Simulation summary

Task: estimate the GGA-PBE result for CuAu-ordered GaInSb2.
Answer: mass density 5.353 g/cm^3, avg. NN distance rNN 2.753 angstrom, length of lattice vector a 4.540 angstrom, c 6.443 angstrom and mean Sb-site bond distance (CN = 4) 2.785 angstrom

Task: estimate the GGA-PBE result for O8TiZr3 (#121).
Answer: mass density 5.494 g/cm^3, avg. NN distance rNN 1.991 angstrom, length of lattice vector a 5.073 angstrom, c 10.56 angstrom and average Zr-site bond length (first coordination sphere) 2.141 angstrom

Q: What does PBE+D3(BJ) give for Ge5S8Se2 (#164)?
A: The mass density is 4.329 g/cm^3, the avg. NN distance rNN is 2.439 angstrom, the length of lattice vector a is 3.446 angstrom, the c is 29.00 angstrom and the mean Ge-site bond distance (CN = 6) is 2.446 angstrom.

Task: estimate the GGA-PBEsol result for Br2ClK3 (#156) (P3m1 atomic arrangement with 12% mixed pairs).
Answer: mass density 2.570 g/cm^3, avg. NN distance rNN 3.224 angstrom, length of lattice vector a 4.428 angstrom and c 23.78 angstrom

Q: What does GGA-PBE give for Br3Cl3Cs2Ge2 (#115)?
A: The mass density is 3.803 g/cm^3, the avg. NN distance rNN is 2.946 angstrom, the length of lattice vector a is 5.494 angstrom, the c is 10.96 angstrom and the mean Ge-site bond distance (CN = 6) is 2.744 angstrom.

Task: estimate the GGA-PBE result for CdHgSeTe (#119).
Answer: mass density 6.445 g/cm^3, avg. NN distance rNN 2.751 angstrom, length of lattice vector a 9.111 angstrom, c 12.90 angstrom and mean Hg-site bond distance (CN = 4) 2.801 angstrom

Q: What does GGA-PBEsol give for C5Mo2TaW2 (#187) (P-6m2 atomic arrangement with 13% mixed pairs)?
A: The mass density is 12.72 g/cm^3, the avg. NN distance rNN is 2.186 angstrom, the length of lattice vector a is 2.919 angstrom and the c is 28.32 angstrom.

Task: estimate the GGA-PBE result for Cu2Sc (#141).
Answer: mass density 6.152 g/cm^3, avg. NN distance rNN 2.701 angstrom, length of lattice vector a 3.992 angstrom, c 23.32 angstrom and mean Cu-site bond distance (CN = 12) 2.787 angstrom

Task: estimate the GGA-PBEsol result for BaO9Sn3Sr2 (#164).
Answer: mass density 6.600 g/cm^3, avg. NN distance rNN 2.200 angstrom, length of lattice vector a 5.778 angstrom, c 7.071 angstrom and mean Sn-site bond distance (CN = 6) 2.043 angstrom

Q: What does GGA-PBEsol give for InN4Sc2Y (#119)?
A: The mass density is 5.884 g/cm^3 and the avg. NN distance rNN is 2.237 angstrom.

Q: What does r²SCAN give for TiNbO4 (I-4m2)?
A: The mass density is 4.569 g/cm^3, the avg. NN distance rNN is 1.997 angstrom, the length of lattice vector a is 3.906 angstrom, the c is 9.757 angstrom and the minimum pair distance r_min around Nb sites is 1.995 angstrom.

Task: estimate the GGA-PBEsol result for AuNiSc2V2 (#123).
Answer: mass density 7.832 g/cm^3, avg. NN distance rNN 2.697 angstrom, length of lattice vector a 2.989 angstrom, c 10.62 angstrom and mean Au-site bond distance (CN = 12) 2.951 angstrom

Task: estimate the GGA-PBEsol result for pyrochlore-type La2O7Zr2 (uniaxially strained by -0.8% along [001]).
Answer: mass density 6.160 g/cm^3, avg. NN distance rNN 2.157 angstrom, shortest O nearest-neighbour distance 2.094 angstrom, distance from oxygen to the furthest atom in its first coordination sphere 2.322 angstrom and ⟨ε⊥⟩ 0.231 %
Experimentally, unstrained La2O7Zr2 (pyrochlore, Fd-3m) has a density of 6.05 g/cm³ (ceramic, theoretical X-ray density, XRD lattice constant).

Task: estimate the GGA-PBE result for AlGaIn2Sb4 (#156).
Answer: mass density 5.077 g/cm^3, avg. NN distance rNN 2.757 angstrom, length of lattice vector a 4.530 angstrom, c 14.97 angstrom and mean Sb-site bond distance (CN = 4) 2.786 angstrom

Q: What does GGA-PBE give for cubic Br3CsSn (uniaxially strained by +1% along [110])?
A: The mass density is 3.941 g/cm^3, the avg. NN distance rNN is 3.196 angstrom, the shortest Cs nearest-neighbour distance is 4.152 angstrom, the distance from cesium to the furthest atom in its first coordination sphere is 4.221 angstrom and the ⟨ε⊥⟩ is -0.356 %.

Q: What does GGA-PBEsol give for CdHg3S2Se2 (P3m1)?
A: The mass density is 7.180 g/cm^3, the avg. NN distance rNN is 2.571 angstrom, the length of lattice vector a is 4.245 angstrom, the c is 13.88 angstrom and the mean Hg-site bond distance (CN = 4) is 2.602 angstrom.

Q: What does r²SCAN give for C5Mo2Ta2Ti (#139)?
A: The mass density is 10.31 g/cm^3, the avg. NN distance rNN is 2.153 angstrom, the length of lattice vector a is 3.114 angstrom, the c is 21.99 angstrom and the mean Mo-site bond distance (CN = 6) is 2.199 angstrom.

Q: What does PBE+D3(BJ) give for S2V (#164)?
A: The mass density is 3.988 g/cm^3, the avg. NN distance rNN is 2.332 angstrom, the length of lattice vector a is 3.138 angstrom, the c is 5.616 angstrom and the mean V-site bond distance (CN = 6) is 2.332 angstrom.
As measured, it has a = 3.221, c = 5.755 Å (octahedral coordination).

Q: What does r²SCAN give for O2Ti-II (#60)?
A: The mass density is 4.307 g/cm^3, the avg. NN distance rNN is 1.881 angstrom, the length of lattice vector a is 4.549 angstrom, the cell length b is 5.515 angstrom, the c is 4.910 angstrom and the mean Ti-site bond distance (CN = 7) is 2.136 angstrom.
Measurements on O2Ti (Pbcn) find a density of 4.37 g/cm³ (srilankite) and a = 4.531, b = 5.501, c = 4.906 Å (powder, on the paper's own axes).

Task: estimate the GGA-PBEsol result for CSi (#44).
Answer: mass density 3.153 g/cm^3, avg. NN distance rNN 1.803 angstrom, length of lattice vector a 2.881 angstrom, cell length b 3.097 angstrom, c 14.20 angstrom and mean C-site bond distance (CN = 4) 1.813 angstrom
Experimentally, CSi (α (hexagonal), P63mc) has a density of 3.21 g/cm³.

Q: What does GGA-PBEsol give for cubic perovskite CdCsF3 (#221)?
A: The mass density is 5.632 g/cm^3, the avg. NN distance rNN is 2.418 angstrom, the length of lattice vector a is 4.467 angstrom and the mean Cd-site bond distance (CN = 6) is 2.233 angstrom.
In the lab, it shows a density of 5.639 g/cm³ (perovskite (cubic), 298 K, X-ray) and a = 4.465 Å (cubic perovskite).

Q: What does GGA-PBEsol give for Hf2GeTiO8 (P-4m2)?
A: The mass density is 8.112 g/cm^3, the avg. NN distance rNN is 1.959 angstrom, the length of lattice vector a is 3.446 angstrom, the c is 10.44 angstrom and the mean Ge-site bond distance (CN = 4) is 1.932 angstrom.

Task: estimate the DFT-LDA result for RbNaPb2F6 (P4/mmm).
Answer: mass density 5.587 g/cm^3, avg. NN distance rNN 2.428 angstrom, length of lattice vector a 4.357 angstrom, c 9.972 angstrom and mean F-site bond distance (CN = 2) 2.349 angstrom

Q: What does GGA-PBEsol give for CsP2V2 (#139)?
A: The mass density is 4.462 g/cm^3, the avg. NN distance rNN is 2.600 angstrom, the length of lattice vector a is 3.867 angstrom, the c is 14.77 angstrom and the mean V-site bond distance (CN = 4) is 2.346 angstrom.

Task: estimate the GGA-PBE result for Ge5Sn7 (#156).
Answer: mass density 5.290 g/cm^3, avg. NN distance rNN 2.677 angstrom, length of lattice vector a 4.437 angstrom, c 21.98 angstrom and mean Sn-site bond distance (CN = 4) 2.781 angstrom

Task: estimate the GGA-PBE result for Co9PdPt2 (#123).
Answer: mass density 11.66 g/cm^3, avg. NN distance rNN 2.580 angstrom, length of lattice vector a 3.654 angstrom, c 10.95 angstrom and mean Co-site bond distance (CN = 12) 2.583 angstrom

Task: estimate the r²SCAN result for Hf3Nb2S10 (#139).
Answer: mass density 5.990 g/cm^3, avg. NN distance rNN 2.647 angstrom, length of lattice vector a 4.340 angstrom, c 30.67 angstrom and average S-site bond length (first coordination sphere) 2.879 angstrom

Q: What does GGA-PBE give for AgGeLiO3 (#25)?
A: The mass density is 4.647 g/cm^3, the avg. NN distance rNN is 1.870 angstrom, the length of lattice vector a is 3.083 angstrom, the cell length b is 10.68 angstrom, the c is 5.110 angstrom and the mean Ge-site bond distance (CN = 3) is 1.784 angstrom.

Q: What does GGA-PBE give for MgO10ZnZr4 (#38)?
A: The mass density is 4.614 g/cm^3, the avg. NN distance rNN is 2.034 angstrom, the length of lattice vector a is 10.61 angstrom, the cell length b is 3.995 angstrom, the c is 10.44 angstrom and the mean Zr-site bond distance (CN = 6) is 2.118 angstrom.

Task: estimate the GGA-PBEsol result for BaBiClMg (#129).
Answer: mass density 4.761 g/cm^3, avg. NN distance rNN 2.733 angstrom, length of lattice vector a 5.654 angstrom, c 8.862 angstrom and mean Bi-site bond distance (CN = 4) 3.028 angstrom

Q: What does GGA-PBE give for GeO8Si2Zr (#10)?
A: The mass density is 4.976 g/cm^3, the avg. NN distance rNN is 1.847 angstrom, the length of lattice vector a is 4.464 angstrom, the cell length b is 2.891 angstrom, the c is 8.999 angstrom and the β angle of the conventional unit cell is 90.87 degrees.

Task: estimate the GGA-PBEsol result for CsCl-type CuZr (uniaxially strained by -1.6% along [110]).
Answer: mass density 7.699 g/cm^3, avg. NN distance rNN 2.781 angstrom, shortest Zr nearest-neighbour distance 2.781 angstrom and distance from zirconium to the furthest atom in its first coordination sphere 2.797 angstrom
When unstrained CuZr (amorphous) is measured, the density is 7.3 g/cm³ (melt-spun metallic glass ribbon).